Crystal	Symmetry	System	Functional	Volume [Å3/atom]	measured
Cd	No. 225	-	DFT (r2SCAN)	21.8	Cd (P63/mmc): volume 21.59 Å³/atom (diffraction)
ordered Cd0.5Zn0.5S	No. 156	+2% biaxial strain in the (0001) plane	DFT-PBEsol	22.5	-
Cu2Co3MoO8	No. 166	-	PBE+U	11.1	-
P-Cu2WS4	-	-3% biaxial strain in the (001) plane	rev-vdW-DF2	20.9	-
NbSnReWS8	No. 25	-	r2SCAN+D3(BJ)	19.5	-
Rb2Au2I5Cl	No. 8	-1% biaxial strain in the (100) plane	DFT (LDA)	34.1	-
Nb3V2N5	R-3m	at 6 GPa	DFT-PBE	9.8	-
SbCl3	R-3	-	PET-OMAD-S+D3(BJ) (machine-learned potential)	29.2	-
Co2HfSi2	No. 139	-	DFT-PBE	13.3	-
Ba2PCl	No. 166	-	PET-OMat-S (machine-learned potential)	36.4	volume 35.15 Å³/atom (diffraction)
Bi4FeAl7O18	No. 3	-	PBE+U	12.6	-
antiperovskite Ca3NBi	Pm-3m	-	DFT (LDA)	22.0	volume 23.36 Å³/atom (diffraction)
WIrO4	No. 65	-1.6% uniaxial strain along [010]	PW91	11.2	-
wurtzite ZnO	P63mc	-	DFT (LDA)	11.4	volume 11.90 Å³/atom (293 K, diffraction)
NiNb2O6	P42/mnm	-	DFT-PBEsol	11.1	NiNb2O6 (Pbcn): volume 11.16 Å³/atom (diffraction)
Ga2AlN3	R3	-	DFT (r2SCAN)	11.0	-
InTe	P-6m2	-	r2SCAN+D3(BJ)	35.9	InTe (Fm-3m): volume 29.22 Å³/atom (diffraction)
Pb3HfSn2O9	No. 65	at 6 GPa	DFT (r2SCAN)	13.3	-
AcH2	No. 225	-	r2SCAN+rVV10	17.1	-
VCo2	No. 164	-	PET-OMat-S (machine-learned potential)	11.4	-
Ca3Zn2O5	No. 166	-	DFT-PBE	12.3	-
ZnSiPSb	No. 25	-	PET-OMat-S (machine-learned potential)	23.5	-
ordered WS0.75Se1.25	No. 156	-2% biaxial strain in the (0001) plane	r2SCAN+D3(BJ)	18.9	-
Ca2HfZrO6	No. 123	-	DFT (LDA)	13.3	-